Relaxed structures from a DFT study of interstitial Au in GeAsSe (Pnna)

They can include metastable forms and reference structures, such as a clean host or a free molecule. Learned potentials proposed many of the starting structures, and made any amorphous part.

A periodic cell (As32AuGe32Se32, charge +1), relaxed in r2SCAN+rVV10:
97
Lattice="10.1717 10.1885 0 10.1717 -10.1885 0 10.1717 0 -11.9088" pbc="T T T"
Au 21.648 -6.939 -11.518
Se 15.661 -1.653 -10.574
Se 20.721 -1.632 -10.579
Se 25.786 -1.599 -10.635
Se 12.736 1.257 -10.602
Se 17.422 1.555 -10.606
Se 22.521 1.57 -10.624
Se 27.631 1.596 -10.606
Se 20.719 8.58 -10.606
As 14.854 -5.974 -10.375
As 13.113 -4.221 -10.374
As 19.943 4.207 -10.367
As 18.204 5.96 -10.384
As 18.188 -4.187 -10.348
As 23.252 -4.242 -10.323
As 14.845 4.215 -10.331
As 19.924 -5.922 -10.075
Ge 11.459 -0.071 -9.067
Ge 16.55 -0.032 -9.095
Ge 21.62 -0.003 -9.117
Ge 26.699 -0.013 -9.138
Ge 24.382 -2.533 -8.95
Ge 18.83 2.538 -8.953
Ge 23.93 2.533 -8.961
Ge 18.783 -7.688 -8.855
Ge 14.209 -2.573 -8.915
Ge 19.314 -2.541 -8.886
Ge 13.86 2.519 -8.857
Ge 19.294 7.627 -8.945
Ge 16.504 -5.1 -8.754
Ge 16.536 5.113 -8.767
Ge 21.616 5.087 -8.769
Ge 21.669 -5.036 -8.601
As 8.019 -0.889 -7.523
As 13.135 -0.912 -7.455
As 18.22 -0.86 -7.476
As 23.302 -0.856 -7.518
As 9.782 0.851 -7.491
As 19.956 0.892 -7.521
As 25.049 0.882 -7.53
As 14.914 0.826 -7.443
Se 10.532 -3.511 -7.276
Se 12.308 3.384 -7.277
Se 17.412 3.498 -7.293
Se 22.529 3.493 -7.29
Se 15.626 6.71 -7.284
Se 17.373 -6.691 -7.234
Se 15.622 -3.517 -7.246
Se 20.712 -3.443 -7.159
Se 19.869 3.526 -4.794
Se 14.858 -6.691 -4.673
Se 7.893 -3.472 -4.72
Se 13.052 -3.509 -4.673
Se 9.78 3.512 -4.659
Se 14.859 3.495 -4.656
Se 13.073 6.692 -4.65
Se 18.107 -3.505 -4.634
As 20.696 -0.907 -4.452
As 10.547 -0.823 -4.456
As 17.333 0.849 -4.451
As 22.436 0.848 -4.497
As 5.439 -0.853 -4.422
As 15.592 -0.896 -4.397
As 7.203 0.875 -4.441
As 12.308 0.908 -4.422
Ge 8.817 -5.074 -3.274
Ge 11.103 -7.647 -3.165
Ge 14.033 -5.057 -3.199
Ge 8.878 5.103 -3.162
Ge 13.964 5.093 -3.163
Ge 6.535 -2.528 -3.004
Ge 11.63 -2.495 -3.044
Ge 16.714 -2.54 -2.962
Ge 16.279 2.539 -3
Ge 6.125 2.557 -3.014
Ge 11.196 2.566 -2.99
Ge 11.643 7.647 -3.002
Ge 19.017 -0.022 -2.87
Ge 3.76 0.038 -2.842
Ge 8.879 0.018 -2.831
Ge 13.95 0.02 -2.797
As 12.153 -5.914 -1.787
As 10.464 -4.15 -1.678
As 7.209 4.216 -1.561
As 12.285 4.239 -1.559
As 17.386 4.238 -1.604
As 10.544 5.991 -1.565
As 15.633 5.979 -1.573
As 15.633 -4.221 -1.528
Se 7.979 -1.589 -1.356
Se 4.697 1.621 -1.36
Se 19.899 1.646 -1.432
Se 13.015 -1.583 -1.337
Se 18.139 -1.568 -1.321
Se 2.865 -1.55 -1.344
Se 9.775 1.608 -1.333
Se 14.879 1.601 -1.311

A periodic cell (As32AuGe32Se32, charge -1), relaxed in r2SCAN+rVV10:
97
Lattice="10.1717 10.1885 0 10.1717 -10.1885 0 10.1717 0 -11.9088" pbc="T T T"
Se 15.634 -1.526 -10.678
As 24.903 4.366 -10.684
Se 12.358 1.62 -10.622
Se 17.509 1.584 -10.565
Se 20.648 8.668 -10.607
Se 27.477 1.478 -10.481
As 23.185 6.104 -10.497
As 19.906 -6.01 -10.362
As 18.215 -4.217 -10.411
Se 20.667 -1.573 -10.435
Se 25.736 -1.576 -10.404
As 14.858 4.266 -10.354
As 23.256 -4.203 -10.315
Se 22.196 1.718 -10.334
As 19.927 4.229 -10.305
As 18.197 5.99 -10.319
Ge 14.161 -2.473 -9.061
Ge 16.533 0 -9.121
Ge 11.409 0.061 -9.119
Ge 16.391 -5.09 -8.996
Ge 24.206 2.517 -8.953
Ge 13.776 2.567 -8.963
Ge 18.742 -7.639 -8.929
Ge 18.859 2.549 -8.856
Ge 19.301 7.67 -8.907
Ge 21.569 -5.134 -8.752
Ge 19.221 -2.611 -8.849
Ge 24.317 -2.594 -8.791
Ge 21.537 -0.041 -8.842
Ge 26.618 -0.029 -8.829
Ge 21.681 5.131 -8.794
Ge 16.52 5.115 -8.726
As 13.106 -0.84 -7.558
As 9.757 0.94 -7.498
As 14.86 0.894 -7.543
Se 17.268 -6.615 -7.372
Se 15.56 -3.503 -7.437
As 8.096 -0.879 -7.401
As 18.111 -0.917 -7.45
Se 22.636 3.553 -7.35
Se 10.58 -3.477 -7.291
As 23.216 -0.981 -7.309
As 19.832 0.863 -7.335
Se 12.375 3.494 -7.276
Se 20.64 -3.601 -7.21
Se 17.403 3.513 -7.24
Se 15.605 6.638 -7.171
As 24.966 0.717 -7.129
Se 14.878 -6.662 -4.722
Se 13.04 -3.543 -4.695
Se 18.19 -3.497 -4.693
As 5.548 -0.787 -4.683
Se 9.865 3.566 -4.7
Se 8.004 -3.493 -4.577
As 15.759 -0.845 -4.55
Se 19.98 3.523 -4.593
As 7.284 0.939 -4.521
As 12.291 0.889 -4.468
As 22.445 0.893 -4.459
Se 14.932 3.539 -4.538
Se 13.185 6.633 -4.548
As 10.54 -0.859 -4.439
As 20.762 -0.911 -4.397
As 17.483 0.922 -4.43
Ge 13.978 -5.113 -3.191
Ge 8.941 5.126 -3.188
Ge 8.869 -5.082 -3.101
Ge 11.587 -2.592 -3.079
Ge 16.76 -2.538 -3.056
Ge 6.169 2.585 -3.093
Ge 11.227 -7.651 -2.961
Ge 3.894 0.013 -3.009
Ge 14.078 0.037 -3.003
Ge 11.236 2.58 -3.018
Ge 14.08 5.101 -2.961
Ge 11.741 7.643 -2.963
Ge 6.446 -2.511 -2.943
Ge 16.384 2.545 -2.945
Ge 8.848 0.016 -2.847
Ge 19.102 -0.016 -2.805
As 15.678 -4.223 -1.624
Se 13.299 -1.731 -1.55
As 7.249 4.226 -1.615
As 12.326 -5.958 -1.549
As 10.579 -4.198 -1.53
Se 4.775 1.578 -1.454
As 12.29 4.205 -1.505
As 10.585 5.992 -1.548
As 7.299 -6.039 -1.449
Se 3.026 -1.519 -1.4
Se 14.926 1.508 -1.358
Se 9.763 1.653 -1.395
Se 9.839 -8.641 -1.287
As 5.575 -4.293 -1.305
Se 8.046 -1.558 -1.323
Se 18.103 -1.576 -1.34
Au 12.546 0.027 -0.069

A periodic cell (As32AuGe32Se32, net moment 1 μB), relaxed in r2SCAN+rVV10:
97
Lattice="10.1717 10.1885 0 10.1717 -10.1885 0 10.1717 0 -11.9088" pbc="T T T"
Au 21.734 -6.976 -11.522
Se 20.706 -1.635 -10.574
Se 25.773 -1.629 -10.642
Se 12.742 1.184 -10.577
Se 17.411 1.551 -10.591
Se 22.521 1.57 -10.614
Se 27.617 1.563 -10.615
Se 20.711 8.548 -10.585
Se 15.633 -1.649 -10.536
As 14.86 -5.977 -10.358
As 23.234 -4.304 -10.36
As 19.937 4.2 -10.377
As 18.185 5.939 -10.388
As 13.116 -4.23 -10.349
As 18.139 -4.167 -10.331
As 14.832 4.17 -10.344
As 19.878 -5.936 -10.207
Ge 26.685 -0.04 -9.15
Ge 16.534 -0.027 -9.07
Ge 21.613 -0.009 -9.115
Ge 24.347 -2.571 -8.968
Ge 11.455 -0.109 -9.035
Ge 18.831 2.539 -8.951
Ge 23.928 2.534 -8.952
Ge 18.799 -7.686 -8.898
Ge 14.197 -2.583 -8.87
Ge 19.29 -2.544 -8.886
Ge 13.835 2.487 -8.857
Ge 19.268 7.601 -8.941
Ge 16.513 5.085 -8.775
Ge 21.6 5.08 -8.768
Ge 16.501 -5.101 -8.734
Ge 21.603 -5.081 -8.681
As 8.003 -0.905 -7.526
As 18.223 -0.852 -7.467
As 23.293 -0.879 -7.52
As 9.76 0.84 -7.492
As 19.956 0.897 -7.515
As 25.037 0.862 -7.538
As 13.125 -0.931 -7.398
As 14.899 0.822 -7.412
Se 17.377 -6.725 -7.256
Se 10.518 -3.52 -7.272
Se 12.272 3.379 -7.305
Se 17.418 3.494 -7.286
Se 22.525 3.498 -7.285
Se 15.6 6.682 -7.295
Se 15.606 -3.535 -7.211
Se 20.695 -3.485 -7.195
Se 14.958 -6.682 -4.776
Se 13.146 -3.371 -4.771
Se 19.916 3.539 -4.777
Se 7.91 -3.48 -4.712
Se 9.799 3.516 -4.662
Se 14.882 3.503 -4.665
Se 13.079 6.69 -4.658
Se 18.165 -3.48 -4.648
As 10.562 -0.824 -4.455
As 22.464 0.873 -4.491
As 5.467 -0.855 -4.428
As 15.649 -0.878 -4.405
As 20.726 -0.886 -4.448
As 7.232 0.869 -4.441
As 12.319 0.913 -4.428
As 17.383 0.874 -4.443
Ge 8.857 -5.069 -3.256
Ge 14.053 -5.038 -3.326
Ge 8.905 5.115 -3.169
Ge 13.982 5.096 -3.169
Ge 11.163 -7.609 -3.133
Ge 11.686 -2.511 -3.089
Ge 6.15 2.584 -3.056
Ge 6.551 -2.531 -3.001
Ge 16.756 -2.537 -2.969
Ge 11.214 2.571 -2.993
Ge 16.308 2.556 -3.004
Ge 11.663 7.655 -3.003
Ge 3.79 0.049 -2.851
Ge 19.058 0.001 -2.854
Ge 8.899 0.014 -2.828
Ge 13.981 0.022 -2.818
As 12.25 -5.885 -1.756
As 10.528 -4.155 -1.688
As 15.652 -4.226 -1.592
As 7.228 4.235 -1.583
As 12.306 4.245 -1.561
As 17.412 4.247 -1.595
As 10.566 5.993 -1.565
As 15.649 5.975 -1.573
Se 9.776 -8.519 -1.419
Se 7.988 -1.585 -1.351
Se 13.049 -1.581 -1.364
Se 4.708 1.664 -1.394
Se 18.174 -1.563 -1.325
Se 2.885 -1.536 -1.349
Se 9.797 1.608 -1.333
Se 14.892 1.614 -1.329

A periodic cell (As32AuGe32Se32, charge +2, net moment 1 μB), relaxed in r2SCAN+rVV10:
97
Lattice="10.1717 10.1885 0 10.1717 -10.1885 0 10.1717 0 -11.9088" pbc="T T T"
Au 21.808 -3.859 -11.693
Se 27.619 1.549 -10.655
Se 15.655 -1.607 -10.628
Se 20.639 -1.6 -10.618
Se 25.757 -1.648 -10.61
Se 22.57 1.523 -10.642
Se 17.411 1.612 -10.598
Se 20.731 8.576 -10.622
Se 12.363 1.61 -10.543
As 14.879 -5.981 -10.392
As 13.137 -4.231 -10.386
As 19.974 4.199 -10.385
As 18.216 5.933 -10.384
As 20.024 -5.995 -10.268
As 18.249 -4.273 -10.342
As 14.88 4.152 -10.282
As 23.325 -4.352 -9.862
Ge 26.713 -0.027 -9.154
Ge 11.449 -0.033 -9.11
Ge 16.54 -0.017 -9.128
Ge 21.684 -0.03 -9.121
Ge 18.831 -7.71 -8.956
Ge 14.243 -2.566 -8.96
Ge 18.876 2.537 -8.959
Ge 23.948 2.535 -8.977
Ge 19.31 7.619 -8.964
Ge 19.274 -2.602 -8.876
Ge 16.537 -5.127 -8.771
Ge 24.475 -2.487 -8.806
Ge 13.768 2.488 -8.838
Ge 21.634 5.091 -8.782
Ge 16.592 5.073 -8.732
Ge 21.517 -5.236 -8.448
As 19.989 0.858 -7.555
As 8.02 -0.909 -7.539
As 13.128 -0.917 -7.516
As 18.213 -0.87 -7.509
As 9.764 0.834 -7.519
As 14.894 0.806 -7.474
As 25.082 0.904 -7.534
As 23.321 -0.831 -7.446
Se 17.434 -6.729 -7.293
Se 10.542 -3.515 -7.289
Se 15.681 -3.497 -7.298
Se 17.49 3.473 -7.256
Se 22.538 3.482 -7.312
Se 20.699 -3.455 -7.16
Se 15.706 6.664 -7.209
Se 12.372 3.36 -7.082
Se 13.196 -3.439 -4.827
Se 14.881 -6.698 -4.686
Se 7.907 -3.534 -4.723
Se 19.978 3.473 -4.705
Se 18.146 -3.478 -4.601
As 10.567 -0.751 -4.56
Se 9.767 3.504 -4.647
Se 14.925 3.507 -4.624
Se 13.064 6.684 -4.631
As 12.352 0.952 -4.456
As 5.459 -0.864 -4.398
As 15.686 -0.859 -4.395
As 20.705 -0.888 -4.358
As 22.456 0.842 -4.41
As 7.203 0.88 -4.423
As 17.422 0.89 -4.364
Ge 8.707 -5.19 -3.292
Ge 14.073 -4.997 -3.282
Ge 11.735 -2.427 -3.259
Ge 8.89 5.102 -3.142
Ge 13.974 5.093 -3.148
Ge 11.19 -7.666 -3.004
Ge 6.565 -2.545 -2.999
Ge 6.119 2.559 -2.987
Ge 11.215 2.573 -2.997
Ge 11.661 7.637 -2.954
Ge 16.763 -2.509 -2.928
Ge 8.918 0.017 -2.858
Ge 16.297 2.544 -2.938
Ge 3.795 0.008 -2.79
Ge 13.998 0.046 -2.839
Ge 19.066 0.02 -2.737
As 10.557 -4.143 -1.996
As 12.302 -5.832 -1.748
As 15.636 -4.206 -1.556
As 7.206 4.23 -1.551
As 12.303 4.224 -1.544
As 17.375 4.244 -1.515
As 10.557 5.969 -1.537
As 15.631 6.002 -1.549
Se 8.064 -1.629 -1.393
Se 13.014 -1.59 -1.434
Se 9.809 -8.536 -1.281
Se 2.901 -1.58 -1.299
Se 4.671 1.643 -1.328
Se 9.818 1.58 -1.338
Se 14.867 1.597 -1.29
Se 18.15 -1.557 -1.245

A periodic cell (As32AuGe32Se32, charge -2, net moment 1 μB), relaxed in r2SCAN+rVV10:
97
Lattice="10.1717 10.1885 0 10.1717 -10.1885 0 10.1717 0 -11.9088" pbc="T T T"
As 24.911 4.384 -10.664
Se 15.612 -1.508 -10.604
Se 12.336 1.621 -10.603
Se 20.654 8.67 -10.588
As 13.015 -4.078 -10.468
Se 20.658 -1.538 -10.453
Se 27.485 1.502 -10.487
Se 17.44 1.579 -10.528
As 14.82 4.296 -10.456
As 19.909 -5.995 -10.353
As 18.214 -4.202 -10.401
As 23.237 -4.165 -10.36
Se 25.755 -1.546 -10.441
Se 22.219 1.728 -10.37
As 19.919 4.224 -10.312
As 18.204 5.998 -10.349
Ge 11.42 0.059 -9.096
Ge 16.401 -5.085 -8.975
Ge 14.152 -2.487 -8.997
Ge 16.486 0.017 -9.024
Ge 24.211 2.517 -8.958
Ge 13.814 2.569 -8.954
Ge 18.756 -7.635 -8.924
Ge 19.224 -2.581 -8.855
Ge 21.54 -0.01 -8.865
Ge 18.826 2.564 -8.863
Ge 19.298 7.662 -8.906
Ge 21.586 -5.104 -8.762
Ge 24.313 -2.561 -8.845
Ge 26.625 -0.014 -8.842
Ge 16.483 5.115 -8.806
Ge 21.668 5.117 -8.787
As 13.075 -0.865 -7.498
As 9.763 0.942 -7.483
Se 17.28 -6.62 -7.361
Se 15.577 -3.517 -7.393
As 8.094 -0.876 -7.409
As 18.129 -0.904 -7.422
As 14.817 0.872 -7.411
As 19.836 0.892 -7.353
Se 22.633 3.536 -7.352
Se 10.558 -3.504 -7.276
As 23.219 -0.969 -7.336
Se 12.372 3.529 -7.284
Se 17.368 3.548 -7.264
Se 20.642 -3.574 -7.22
Se 15.599 6.649 -7.237
As 24.977 0.718 -7.13
Se 18.17 -3.507 -4.651
As 5.554 -0.794 -4.683
As 15.821 -0.742 -4.693
Se 9.87 3.566 -4.678
Se 14.91 -6.672 -4.636
Se 13.132 -3.565 -4.646
Se 8.018 -3.473 -4.582
Se 14.944 3.59 -4.571
Se 20.019 3.573 -4.598
Se 13.174 6.645 -4.558
As 7.302 0.928 -4.493
As 12.291 0.907 -4.496
As 22.45 0.899 -4.455
As 17.541 0.993 -4.468
As 10.575 -0.876 -4.43
As 20.761 -0.902 -4.399
Ge 8.923 5.119 -3.162
Ge 14.049 -5.117 -3.079
Ge 8.906 -5.044 -3.094
Ge 11.666 -2.583 -3.066
Ge 14.14 0.061 -3.11
Ge 11.242 -7.631 -2.962
Ge 16.665 -2.525 -3.034
Ge 3.894 -0.001 -3.003
Ge 6.195 2.543 -3.021
Ge 11.25 2.575 -3.01
Ge 16.411 2.588 -2.992
Ge 14.078 5.117 -2.971
Ge 11.726 7.649 -2.965
Ge 6.463 -2.505 -2.94
Ge 8.881 -0.01 -2.835
Ge 19.094 0 -2.814
Se 13.398 -1.701 -1.585
As 7.301 4.161 -1.55
As 7.31 -6.012 -1.469
As 12.33 -5.963 -1.515
As 15.739 -4.31 -1.464
As 10.618 -4.17 -1.521
As 12.299 4.213 -1.503
As 10.587 5.999 -1.545
Se 18.127 -1.565 -1.356
Se 3.014 -1.525 -1.39
Se 4.77 1.53 -1.411
Se 14.954 1.524 -1.426
Se 9.802 1.616 -1.378
Se 9.844 -8.618 -1.302
As 5.576 -4.276 -1.312
Se 8.054 -1.569 -1.303
Au 12.641 0.025 -0.071

A periodic cell (As16AuGe16Se16, charge +3), relaxed in HSE06:
49
Lattice="10.1717 0 0 0 10.1885 0 0 0 11.9088" pbc="T T T"
Au 1.461 6.195 0.163
Se 0.332 8.319 1.236
Se 5.366 8.464 1.246
Se 2.163 1.408 1.314
Se 7.131 1.532 1.274
As 4.658 4.002 1.613
As 8.039 5.716 1.559
As 9.826 4.057 1.655
As 2.934 5.673 2.051
Ge 6.292 10.061 2.719
Ge 1.32 9.955 2.761
Ge 8.623 2.337 2.935
Ge 3.524 2.333 3.022
Ge 9.061 7.397 2.987
Ge 4.11 7.573 3.027
Ge 6.367 4.888 3.169
Ge 1.114 4.828 3.47
As 9.749 0.641 4.285
As 7.952 9.134 4.289
As 4.686 0.71 4.419
As 2.929 9.159 4.436
Se 7.278 3.309 4.645
Se 5.532 6.566 4.603
Se 0.288 6.607 4.732
Se 2.153 3.208 4.777
Se 3.04 6.874 7.101
Se 7.913 6.738 7.233
Se 9.872 3.533 7.301
Se 4.679 3.576 7.335
As 0.439 9.618 7.412
As 7.26 1.024 7.581
As 2.243 1.095 7.588
As 5.564 9.427 7.558
Ge 8.683 5.057 8.625
Ge 4.004 5.384 8.638
Ge 1.617 7.932 8.671
Ge 6.083 2.63 9.022
Ge 6.667 7.767 8.974
Ge 3.889 0.097 9.148
Ge 8.948 0.149 9.142
Ge 1.013 2.616 9.064
As 0.352 6.214 9.832
As 2.1 4.631 10.094
As 7.186 4.33 10.404
As 5.519 6.126 10.388
Se 2.911 8.634 10.516
Se 8.177 8.639 10.575
Se 4.665 1.699 10.672
Se 9.765 1.726 10.709

A periodic cell (As16AuGe16Se16, charge +2, net moment 1 μB), relaxed in HSE06:
49
Lattice="10.1717 0 0 0 10.1885 0 0 0 11.9088" pbc="T T T"
Au 1.449 6.28 0.212
Se 7.168 1.546 1.291
Se 0.277 8.489 1.285
Se 5.382 8.491 1.28
Se 2.153 1.486 1.364
As 4.661 4.068 1.639
As 8.064 5.781 1.57
As 9.839 4.103 1.667
As 2.952 5.746 2.054
Ge 6.306 10.098 2.748
Ge 1.283 10.05 2.818
Ge 8.628 2.395 2.959
Ge 9.067 7.486 2.999
Ge 3.536 2.401 3.057
Ge 4.113 7.617 3.065
Ge 6.378 4.962 3.175
Ge 1.145 4.888 3.467
As 7.948 9.188 4.347
As 9.723 0.719 4.362
As 4.691 0.753 4.432
As 2.922 9.214 4.455
Se 7.264 3.368 4.648
Se 5.558 6.623 4.636
Se 0.302 6.665 4.727
Se 2.152 3.266 4.801
Se 3.06 6.795 7.098
Se 9.78 3.497 7.237
Se 7.911 6.72 7.239
Se 4.762 3.516 7.285
As 0.422 9.496 7.388
As 2.218 0.99 7.489
As 5.546 9.391 7.538
As 7.264 0.965 7.57
Ge 8.717 5.049 8.635
Ge 3.935 5.241 8.632
Ge 1.606 7.812 8.657
Ge 1.028 2.58 8.914
Ge 6.113 2.585 9.011
Ge 6.623 7.722 8.965
Ge 3.85 0.072 9.103
Ge 8.956 0.065 9.112
As 0.415 6.089 9.874
As 2.14 4.425 10.133
As 5.477 6.056 10.346
As 7.192 4.306 10.393
Se 2.888 8.605 10.48
Se 4.657 1.659 10.636
Se 9.833 1.667 10.609
Se 8.124 8.604 10.57

A periodic cell (As16AuGe16Se16, charge +1), relaxed in HSE06:
49
Lattice="10.1717 0 0 0 10.1885 0 0 0 11.9088" pbc="T T T"
Au 1.334 3.304 0.411
Se 2.571 1.289 1.346
Se 5.526 8.543 1.338
Se 7.266 1.609 1.384
Se 0.444 8.538 1.391
As 4.717 4.212 1.644
As 8.085 5.949 1.617
As 2.954 5.912 1.658
As 9.793 4.244 1.934
Ge 6.397 10.148 2.829
Ge 1.315 10.141 2.875
Ge 4.088 7.633 2.997
Ge 9.189 7.623 3.046
Ge 3.711 2.509 3.086
Ge 8.611 2.493 3.117
Ge 6.38 5.107 3.214
Ge 1.366 5.143 3.381
As 8.051 9.284 4.433
As 4.761 0.805 4.484
As 9.801 0.844 4.457
As 2.987 9.266 4.455
Se 2.179 3.366 4.677
Se 7.194 3.493 4.721
Se 5.497 6.719 4.672
Se 0.401 6.752 4.782
Se 9.737 3.563 7.149
Se 7.896 6.747 7.243
Se 4.736 3.519 7.284
Se 2.981 6.737 7.29
As 2.178 0.926 7.47
As 7.209 0.888 7.504
As 5.462 9.339 7.545
As 0.431 9.371 7.453
Ge 3.9 5.144 8.745
Ge 8.857 5.15 8.656
Ge 0.96 2.586 8.778
Ge 6.157 2.574 8.944
Ge 1.521 7.724 8.883
Ge 8.902 0.003 9.049
Ge 6.571 7.684 8.97
Ge 3.802 0.07 9.125
As 2.001 4.322 10.138
As 0.333 6.076 10.226
As 7.26 4.272 10.326
As 5.506 5.983 10.383
Se 9.731 1.698 10.474
Se 4.727 1.658 10.594
Se 8.06 8.607 10.569
Se 2.879 8.662 10.584

A periodic cell (As16AuGe16Se16, net moment 1 μB), relaxed in HSE06:
49
Lattice="10.1717 0 0 0 10.1885 0 0 0 11.9088" pbc="T T T"
Au 1.368 3.279 0.416
Se 2.575 1.251 1.359
Se 7.225 1.588 1.388
Se 0.412 8.515 1.405
Se 5.498 8.52 1.387
As 2.917 5.877 1.631
As 4.687 4.19 1.666
As 7.994 5.998 1.661
As 9.725 4.272 1.827
Ge 1.319 10.107 2.89
Ge 6.37 10.141 2.859
Ge 4.026 7.603 3.022
Ge 3.682 2.482 3.092
Ge 8.604 2.518 3.075
Ge 9.152 7.632 3.066
Ge 1.298 5.109 3.316
Ge 6.326 5.109 3.251
As 9.79 0.872 4.437
As 4.732 0.792 4.515
As 2.965 9.24 4.509
As 8.052 9.317 4.455
Se 2.128 3.362 4.652
Se 7.196 3.474 4.717
Se 5.407 6.697 4.724
Se 0.392 6.727 4.762
Se 4.815 3.53 7.23
Se 9.736 3.544 7.172
Se 3.033 6.836 7.199
Se 7.944 6.763 7.252
As 2.178 0.926 7.473
As 7.253 0.897 7.531
As 0.431 9.375 7.468
As 5.507 9.355 7.555
Ge 3.926 5.186 8.654
Ge 8.89 5.155 8.672
Ge 0.991 2.598 8.802
Ge 1.557 7.707 8.846
Ge 6.182 2.599 8.934
Ge 6.609 7.695 8.979
Ge 8.928 0.006 9.094
Ge 3.821 0.077 9.112
As 2.082 4.315 10.148
As 0.394 6.056 10.219
As 7.282 4.294 10.333
As 5.53 5.995 10.341
Se 9.782 1.704 10.505
Se 4.719 1.692 10.571
Se 8.085 8.593 10.6
Se 2.897 8.659 10.561

A periodic cell (As16AuGe16Se16, charge -1), relaxed in HSE06:
49
Lattice="10.1717 0 0 0 10.1885 0 0 0 11.9088" pbc="T T T"
As 4.571 4.363 1.216
Se 7.157 1.511 1.411
Se 1.8 1.684 1.422
As 2.833 6.065 1.41
Se 0.3 8.623 1.417
Se 5.418 8.666 1.364
As 8.064 5.937 1.486
As 9.722 4.151 1.567
Ge 3.831 2.431 2.769
Ge 6.224 5.081 2.896
Ge 3.946 7.646 2.909
Ge 8.575 2.517 3.008
Ge 9.084 7.559 3.016
Ge 1.164 10.177 2.979
Ge 6.268 10.158 2.986
Ge 1.304 5.05 3.059
Se 2.342 3.462 4.426
As 9.627 0.855 4.507
Se 7.065 3.547 4.509
Se 5.382 6.614 4.486
As 2.878 9.212 4.463
As 7.973 9.198 4.464
Se 0.352 6.56 4.604
As 4.621 0.737 4.683
As 5.659 9.466 7.023
Se 9.842 3.631 7.226
Se 3.005 6.612 7.248
As 2.111 0.988 7.349
As 7.375 1.013 7.347
Se 4.766 3.585 7.269
Se 7.921 6.73 7.296
As 0.433 9.356 7.392
Ge 3.984 0.07 8.644
Ge 8.878 5.172 8.737
Ge 6.242 2.59 8.834
Ge 1.508 7.638 8.756
Ge 1.047 2.615 8.857
Ge 3.903 5.102 8.862
Ge 6.44 7.763 8.948
Ge 8.908 10.182 8.992
Se 3.252 8.521 10.187
As 2.092 4.278 10.333
As 0.414 6.067 10.284
Se 4.791 1.5 10.356
As 7.309 4.18 10.359
Se 9.777 1.628 10.457
As 5.582 5.894 10.488
Se 8.143 8.597 10.521
Au 2.445 0.003 11.724

A periodic cell (As16AuGe16Se16, charge -2, net moment 1 μB), relaxed in HSE06:
49
Lattice="10.1717 0 0 0 10.1885 0 0 0 11.9088" pbc="T T T"
As 4.574 4.359 1.206
Se 7.11 1.548 1.392
Se 1.773 1.708 1.445
As 9.685 4.251 1.399
As 8.008 6.023 1.417
As 2.865 6.096 1.367
Se 0.281 8.684 1.418
Se 5.416 8.696 1.366
Ge 3.798 2.458 2.784
Ge 8.662 2.526 2.932
Ge 1.263 5.081 2.938
Ge 6.244 5.092 2.866
Ge 3.949 7.663 2.9
Ge 1.132 0.014 3.032
Ge 6.266 0.011 2.987
Ge 9.049 7.596 2.978
Se 2.272 3.526 4.381
Se 7.132 3.578 4.452
Se 0.322 6.553 4.531
Se 5.363 6.597 4.468
As 2.875 9.212 4.465
As 7.948 9.193 4.468
As 9.594 0.834 4.601
As 4.603 0.75 4.688
As 5.664 9.437 7.024
As 2.138 0.983 7.332
As 7.363 1.006 7.317
Se 4.772 3.622 7.277
Se 9.877 3.634 7.292
As 0.46 9.38 7.258
Se 2.917 6.609 7.354
Se 8.015 6.672 7.351
Ge 3.979 0.027 8.655
Ge 6.24 2.58 8.813
Ge 1.083 2.561 8.883
Ge 3.876 5.091 8.902
Ge 8.935 5.136 8.859
Ge 1.394 7.663 8.886
Ge 6.472 7.726 8.93
Ge 8.937 10.152 8.9
Se 3.271 8.524 10.246
Se 4.814 1.479 10.344
Se 9.785 1.553 10.435
As 7.285 4.136 10.384
As 2.156 4.152 10.405
As 0.463 5.917 10.469
As 5.591 5.888 10.495
Se 8.169 8.591 10.48
Au 2.486 0.031 11.772

A periodic cell (As16AuGe16Se16, charge +3), relaxed in DD-RSH-CAM:
49
Lattice="10.1717 0 0 0 10.1885 0 0 0 11.9088" pbc="T T T"
Au 1.461 6.198 0.166
Se 0.327 8.335 1.247
Se 5.367 8.464 1.246
Se 2.162 1.412 1.315
Se 7.13 1.533 1.272
As 4.662 3.999 1.61
As 8.041 5.72 1.556
As 9.827 4.054 1.654
As 2.94 5.67 2.055
Ge 6.293 10.062 2.721
Ge 1.316 9.964 2.767
Ge 8.62 2.337 2.938
Ge 3.523 2.334 3.025
Ge 9.062 7.401 2.992
Ge 4.113 7.574 3.032
Ge 6.369 4.889 3.171
Ge 1.114 4.827 3.474
As 9.746 0.647 4.3
As 7.949 9.135 4.302
As 4.687 0.71 4.428
As 2.927 9.159 4.444
Se 7.276 3.31 4.649
Se 5.537 6.568 4.608
Se 0.289 6.607 4.738
Se 2.151 3.206 4.783
Se 3.048 6.878 7.092
Se 7.912 6.737 7.229
Se 9.86 3.522 7.29
Se 4.679 3.573 7.329
As 0.438 9.614 7.404
As 5.564 9.424 7.549
As 7.261 1.024 7.575
As 2.244 1.091 7.579
Ge 8.683 5.052 8.619
Ge 4.004 5.385 8.632
Ge 1.621 7.928 8.665
Ge 6.081 2.631 9.021
Ge 6.67 7.766 8.973
Ge 3.89 0.095 9.146
Ge 8.949 0.149 9.142
Ge 1.01 2.616 9.053
As 0.349 6.21 9.827
As 2.1 4.624 10.088
As 7.188 4.331 10.408
As 5.516 6.125 10.392
Se 2.911 8.631 10.514
Se 8.178 8.639 10.578
Se 4.661 1.699 10.672
Se 9.771 1.726 10.708
